| Compound | Space group | Case | expt. | Functional | Remark | Result |
|---|---|---|---|---|---|---|
| Rb2CdFCl3 | Immm | Na substituting for Rb, 1 in 10 | - | DD-RSH-CAM | - | theoretical maximum gap around the Fermi energy 7.360 eV; theoretical energy gap between occupied and unoccupied states 7.360 eV |
| chalcopyrite CdGeAs2 | I-42d | - | band gap 0.55 eV (chalcopyrite) | PBE0 | - | theoretical maximum gap around the Fermi energy 0.940 eV; theoretical energy gap between occupied and unoccupied states 0.940 eV |
| melilite-type CoBa₂Ge₂O₇ | - | - | - | PBEsol | - | theoretical maximum gap around the Fermi energy 0.551 eV; theoretical energy gap between occupied and unoccupied states 0.551 eV |
| ordered Cd₀.₇₅Hg₀.₂₅Se₀.₂₅Te₀.₇₅ | P1, no. 1 | point defect Ga_Cd (site 3 of 3), site fraction 1/12 | - | HSE06 | - | theoretical maximum gap around the Fermi energy 0.707 eV; theoretical energy gap between occupied and unoccupied states 0.000 eV |
| AlInSe₃ | Cc, no. 9 | point defect Ti_In, site fraction 1/6 | - | HSE06+D3(BJ) | doubtful | theoretical maximum gap around the Fermi energy 1.988 eV |
| GaTaO4 | I41md | - | GaTaO4 (P2/c): band gap 4.61 eV (powder, diffuse reflectance) | r2SCAN | - | theoretical maximum gap around the Fermi energy 2.938 eV; theoretical energy gap between occupied and unoccupied states 2.938 eV |
| MgP₂H₁₀O₁₀ | P1̄, no. 2 | point defect Te_P, site fraction 1/4 | - | optB88-vdW | - | theoretical maximum gap around the Fermi energy 2.522 eV; theoretical energy gap between occupied and unoccupied states 0.974 eV |
| Na₂B₂Se₇ | P1̄, no. 2 | neutral point defect V_Se (site 2 of 4), simulation box of 44 atoms | - | HSE06 | - | theoretical maximum gap around the Fermi energy 2.354 eV; theoretical energy gap between occupied and unoccupied states 2.354 eV |
| Ga3AlP4 | I212121 | neutral Ga-on-Al antisite, 32-atom cell | - | LDA | - | theoretical maximum gap around the Fermi energy 1.495 eV; theoretical energy gap between occupied and unoccupied states 1.495 eV |
| La₂MgSiO₆ | I4/m, no. 87 | point defect Li_Mg, site fraction 1/4 | - | HSE06 | - | theoretical maximum gap around the Fermi energy 4.856 eV; theoretical energy gap between occupied and unoccupied states 0.000 eV |
| Tl2MoO4 | C2 | Cd substituting for Tl (6-fold site), 1 in 8 | - | r2SCAN | - | theoretical maximum gap around the Fermi energy 2.465 eV; theoretical energy gap between occupied and unoccupied states 0.000 eV |
| InGaAlSb3 | P3m1 | - | - | PBEsol0 | - | theoretical maximum gap around the Fermi energy 1.027 eV; theoretical energy gap between occupied and unoccupied states 1.027 eV |
| Ca₂Ba₂As₂O | I4/mmm, no. 139 | neutral point defect V_Ca, simulation box of 35 atoms | - | HSE06 | - | theoretical maximum gap around the Fermi energy 1.165 eV; theoretical energy gap between occupied and unoccupied states 0.000 eV |
| SnIn₂ZnAs₄ | I4̄2m, no. 121 | - | - | PBE0 | - | theoretical maximum gap around the Fermi energy 1.075 eV; theoretical energy gap between occupied and unoccupied states 1.075 eV |
| ordered Mg₀.₅Zn₀.₅Se₀.₅Te₀.₅ | R3m, no. 160 | - | - | OFR2 | - | theoretical maximum gap around the Fermi energy 1.791 eV; theoretical energy gap between occupied and unoccupied states 1.791 eV |
| FeBe₄Si | F4̄3m, no. 216 | point defect Re_Fe, doped with 12.5% rhenium | - | HSE06 | - | theoretical maximum gap around the Fermi energy 1.096 eV; theoretical energy gap between occupied and unoccupied states 0.000 eV |
| PtSn₃S₅Se₃ | P3m1, no. 156 | point defect Pb_Sn (site 2 of 3), site fraction 1/9 | - | HSE06+D3(BJ) | - | theoretical maximum gap around the Fermi energy 0.647 eV; theoretical energy gap between occupied and unoccupied states 0.647 eV |
| BaPd2S4 | P21/m | Se substituting for S (next to 1 S), 1 in 32 | - | PBEsol | - | theoretical maximum gap around the Fermi energy 0.850 eV; theoretical energy gap between occupied and unoccupied states 0.850 eV |
| InNaK₂I₄ | P2/m, no. 10 | neutral point defect I_In, simulation box of 32 atoms | - | HSE06 | - | theoretical maximum gap around the Fermi energy 1.920 eV; theoretical energy gap between occupied and unoccupied states 1.698 eV |
| LiCd2GaSe4 | I-4 | Pb substituting for Li, 1 in 4 | - | HSE06 | - | theoretical maximum gap around the Fermi energy 1.195 eV; theoretical energy gap between occupied and unoccupied states 0.000 eV |
| magnesium metavanadate | C2/m, no. 12 | point defect Se_V, site fraction 1/6 | - | PBEsol | - | theoretical maximum gap around the Fermi energy 1.146 eV; theoretical energy gap between occupied and unoccupied states 0.305 eV |
| MgCd2SeTe2 | P3m1 | neutral H interstitial, 36-atom cell | - | HSE06 | - | theoretical maximum gap around the Fermi energy 0.837 eV; theoretical energy gap between occupied and unoccupied states 0.000 eV |
| GaAl4N5 | Cm | neutral N vacancy (site 5 of 5), 50-atom cell | - | MS0 | - | theoretical maximum gap around the Fermi energy 2.805 eV; theoretical energy gap between occupied and unoccupied states 0.358 eV |
| CeLi₂N₂ | P3̄m1, no. 164 | - | - | r2SCAN | - | theoretical maximum gap around the Fermi energy 1.399 eV; theoretical energy gap between occupied and unoccupied states 1.399 eV |